{"compound": "alpha-MgH2", "space_group": "P4_2/mnm, tetragonal", "method": "DFT (PBE)", "computed band gap [eV]": 3.7}
{"compound": "celestine (SrSO4)", "space_group": "Pnma", "measured": "volume 12.83 Å³/atom (diffraction)", "method": "BEEF-vdW", "volume [Å³/atom]": 14}
{"compound": "rhombohedral Sb2Te3", "space_group": "R-3m, rhombohedral", "measured": "electronic permittivity 51 (in the basal plane)", "method": "r2SCAN meta-GGA", "electronic permittivity": 30.4}
{"compound": "Heusler Ni2HfAl", "space_group": "Fm-3m", "method": "DFT (PBEsol)", "volume [Å³/atom]": 14}
{"compound": "K2Si4O9", "space_group": "P6_3/m, hexagonal", "measured": "K2Si4O9 (β): formation enthalpy -4330.4 kJ/mol (298 K)", "method": "vdW-DF3-opt2", "formation energy [eV/atom]": -2.8}
{"compound": "LiIn", "space_group": "Fd-3m", "measured": "a = 6.8 Å (B32)", "method": "HSEsol", "lattice constant a [Å]": 6.747}
{"compound": "MnPt", "space_group": "P4/mmm", "method": "MS2", "formation energy [eV/atom]": -0.6}
{"compound": "PbSiO3", "space_group": "P2/c, monoclinic", "measured": "volume 14.93 Å³/atom (diffraction)", "method": "PET-OMat (a learned potential that was trained on PBE), at its own relaxed structure and not DFT's", "volume [Å³/atom]": 16}
{"compound": "Pb2Nb2O15Se4", "space_group": "C2/c, monoclinic", "method": "rev-vdW-DF2", "computed least direct gap [eV]": 2.71}
{"compound": "orthorhombic Co2Si", "measured": "formation enthalpy -123 kJ/mol, or -0.4249 eV/atom (powder, 298 K, Knudsen effusion mass spectrometry)", "method": "vdW-DF-cx", "formation energy [eV/atom]": -0.5}
{"compound": "Fe2MnGa", "space_group": "Fm-3m", "method": "BEEF-vdW", "formation energy [eV/atom]": 0.0}
{"compound": "rutile ZnF2", "measured": "band gap 7.0 eV", "method": "DFT (PBEsol)", "computed least direct gap [eV]": 3.46}